zinc metagermanate (ZnGeO3) (R3m) by DFT (r2SCAN) -> average volume per atom 10 Å3/atom
Ba4GeTe2 (Cc) by DFT (r2SCAN) -> average volume per atom 40 Å3/atom
Ca3NaSiSb (Pmc2_1) by DFT (r2SCAN) -> average volume per atom 28 Å3/atom
Ho2CuSn2Sb2 (Amm2), no spin by r2SCAN+rVV10 -> average volume per atom 25 Å3/atom
Tl3SbSe3 (P213) by r2SCAN+rVV10 -> average volume per atom 30 Å3/atom
ZnHg2MgS4 (I-4) by DFT (r2SCAN) -> average volume per atom 23 Å3/atom
δ-yttrium dihydride by DFT (r2SCAN) -> average volume per atom 12 Å3/atom [observed: volume = 12.02 Å³/atom (diffraction)]
GaAgMg2 (Fm-3m) by DFT (r2SCAN) -> average volume per atom 18 Å3/atom